At the r2SCAN+rVV10 level, cubic O3SrTi(100) (remark: from the mean of two faces 2.8 eV apart) shows a semilocal ionisation energy of 5.14 eV and a semilocal electron affinity of 2.87 eV. In the lab, O3SrTi (cubic perovskite, Pm-3m) shows an ionisation energy of 7.5 eV ((001) face, photoelectron spectroscopy). In the lab, O3SrTi (perovskite, Pm-3m) shows an electron affinity of 4.1 eV.
At the G₀W₀@r2SCAN level, KAlTe2 in C2/c shows a computed band gap by G0W0 of 3.68 eV.
According to r2SCAN+rVV10, monoclinic Nb3S2Se4 in C2/m, No. 12 has a formation energy of -1.0 eV/atom.
According to DFT (r2SCAN), Tc3Ni9Ga3Al in P4/mmm has a density of 9.13 g/cm³, an energy above competing phases of 172 meV/atom, a cohesive energy of 4.69 eV/atom and a states at Fermi level of 0.65 per eV per atom.
At the r2SCAN+rVV10 level, tetragonal Hg2SiTe4 in I-4, No. 82 shows a computed band gap of 0.9 eV.
According to the study of doping limits (r2SCAN+rVV10, against HSE06's band edges), monoclinic Cl2HfSe2 in C2/m, No. 12 has a n-type doping limit below the conduction-band bottom of -0.02 eV and a p-type doping limit above the valence-band top of -0.67 eV.
According to r2SCAN+rVV10, the (01-15) facet of rhombohedral PbSn2As2 (lead tin arsenide) in R-3m, No. 166 has a surface energy of 0.5 J/m2.
According to DFT (r2SCAN), cubic TiV3N4 (titanium vanadium nitride) in Pm-3m, No. 221 has a magnetic moment of 0.0 μB/atom.
At the hybrid DFT (HSE06) level, Cu2AlBTe4 in I-4 shows a complexity factor of the holes in HSE06 of 1.0, a hole mass in HSE06, in the lightest direction of 0.38 mₑ, a hole mass in HSE06, in the heaviest direction of 0.48 mₑ, a least vertical distance from the holes' band to the next, near its edge, in HSE06 of 0.01 eV, an assured complexity factor of the holes in HSE06 of 1.0 and an assured density-of-states mass of the holes in HSE06 of 0.45 mₑ.
According to DFT (r2SCAN), monoclinic La18Mn8Sb36Si in C2, No. 5 has a magnetic moment of 0.0 μB/atom.
At the r2SCAN+rVV10 level, the (101) facet of tetragonal CuHg2InS4 (copper mercury indium sulfide) in I-4, No. 82 shows a surface energy of 0.6 J/m2.
According to the study of a defect (r2SCAN+rVV10, against HSE06's band edges), interstitial Ni in Ba2Cu2S3 in C2/m has a defect's formation energy in mid-gap, under the growth that favours it of 1.36 eV and an interstitial's formation energy in mid-gap, from its element of 1.17 eV.